Calculations on a neutral native sulfur interstitial in trigonal Hf<sub>2</sub>SSe<sub>3</sub> (P3m1) (under -2% of biaxial strain in the (0001) plane, 24-atom cell, from the pure elements) with MS2 (remark: doubtful: it includes the strain energy of another functional's geometry) yield a defect formation energy of 1.88 eV. With PBE, we obtain for a (10-10)-oriented film of gallium monoarsenide (about 10 Å thick, with Sb for the outermost As) a calculated band gap of 0.25 eV. With HSE06@PBE, we obtain for the (10-10) surface of aluminium nitride (5.4 Å film) a calculated band gap of 3.72 eV. Experiment gives bulk AlN (hexagonal, P63mc) a band gap of 6.0 eV. Calculations on orthorhombic VInSe<sub>4</sub> (Pmn2<sub>1</sub>) with vdW-DF-C09 yield a calculated band gap of 0.00 eV. Calculations on orthorhombic FeMnSSe (Pmm2) with HSEsol yield a net moment of 1.74 μB per atom. With MACE-MPA-0 (machine-learned potential), we obtain for the (110) surface of B3 magnesium selenide (6.3 Å film) a surface energy of 0.47 J/m². Calculations on iron incorporated on the nickel sublattice in B20 nickel monosilicide (1 in 16) with r²SCAN (remark: doubtful: the average over energy may be far from the value at the Fermi level itself, and can even change the other way) yield a density of states within about 0.4 eV of the Fermi level of 0.307 states/eV per atom. Calculations on monoclinic Ge<sub>4</sub>SnSiN<sub>8</sub> (Pm) with PBEsol yield an energy of formation of -0.31 eV per atom. With PBEsol+D3, we obtain for a free-standing 2D crystal of trigonal SnSTe (P3m1) (2 layers) a work function of 4.95 eV. Calculations on the neutral oxygen vacancy (4-fold site) in tetragonal TiHf<sub>3</sub>O<sub>8</sub> (I-42m) (24-atom cell) with LDA (remark: doubtful: the result may have an error that comes from the set-up or the analysis) yield a mean outward shift of the defect site's first shell of neighbours of -0.157 Å. With LDA, we obtain for the (11-20) surface of trigonal B<sub>3</sub>PAsSb (P3m1) (6.8 Å film) a mean distance to the nearest neighbour of 1.997 Å, a distance between the film's outermost nuclei of 6.062 Å and a shortest distance between two atoms of 1.887 Å. With PBEsol, we obtain for Ba4BiSb (I4mm) a lattice constant a of 5.183 Å, a lattice constant c of 18.93 Å, a density of 5.748 g/cm³, a mean distance to the nearest neighbour of 3.545 Å and a mean distance from Ba to its 5 nearest neighbours of 3.675 Å. With HSE06@PBE, we obtain for GaAlO3 (R3c) a calculated band gap of 6.00 eV. As measured, GaAlO3 (alloy, R-3c) has a band gap of 6.45 eV (film, XPS energy-loss onset). With r²SCAN, we obtain for the neutral oxygen vacancy (next to 1 Ti and 2 Zr) in orthorhombic TiZr<sub>2</sub>HfO<sub>8</sub> (C222) (36-atom cell, from the pure elements) a defect formation energy of 6.21 eV. With PBE, we obtain for cubic BiRuY (F-43m) a density of states within about 0.2 eV of the Fermi level of 1.314 states/eV per atom and a mean Fermi velocity of 3.191 10⁵ m/s. With revPBE, we obtain for antimony incorporated on the arsenic sublattice (next to 3 Al and 1 Ga) in trigonal Al<sub>3</sub>Ga<sub>4</sub>BN<sub>4</sub>As<sub>4</sub> (P3m1) (1 in 8) (remark: doubtful: it includes the strain energy of another functional's geometry) a substitution energy of 1.68 eV.